Simulation summary

ZrHfS₂Se₂ in Pm, No. 6, freestanding sheet, number of layers: 1 by HISS -> computed band gap Eg 1.84 eV
NbRh2Al3, (110) film, about 8 Å thick (on the ordered crystal's own axes), with Cu for the outermost Al by HSE06 -> computed band gap Eg 0.00 eV
CsCl-type CoSc(110) surface, 13.0 Å thick film by LDA -> computed band gap Eg 0.00 eV; vs observed: bulk CoSc (CsCl type, Pm-3m): band gap 0 eV (a metal, no gap)
Sc₈C₂O(110) surface in C2/m, No. 12, 5.6 Å thick film by HSEsol -> computed band gap Eg 0.00 eV
SnNi(101̄1) surface in P6/mmm, No. 191, 5.2 Å thick film by r²SCAN -> computed band gap Eg 0.00 eV
InPd₂U₂(100) surface in P4/mbm, No. 127, 3.7 Å thick film by PBEsol -> computed band gap Eg 0.00 eV; vs observed: bulk InPd2U2 (P4/mbm): band gap 0 eV (a metal, no gap)
Cu₅AuPt₆(010) surface in Immm, No. 71, 10.9 Å thick film by HSE06 -> computed band gap Eg 0.00 eV
InSr₂Ba in P4mm, No. 99 by v2-sregTM -> computed band gap Eg 0.00 eV
SnZrS₄ in C2/m, No. 12, freestanding sheet, N = 2 layers by HSE06+D3(BJ) -> computed band gap Eg 2.08 eV
Rh₂Mo(001) surface in Pnma, No. 62, 16.4 Å thick film by HISS -> computed band gap Eg 0.00 eV; vs observed: bulk Rh2Mo (ε, hexagonal, P63/mmc): band gap 0 eV (a metal, no gap)
Ba4As2O in I4mm, (100) surface, 10.1 Å film by HSE06 -> computed band gap Eg 0.91 eV
RhZrAs(101̄0) surface in P6̄2m, No. 189, 11.5 Å thick film by HSE06 -> computed band gap Eg 0.00 eV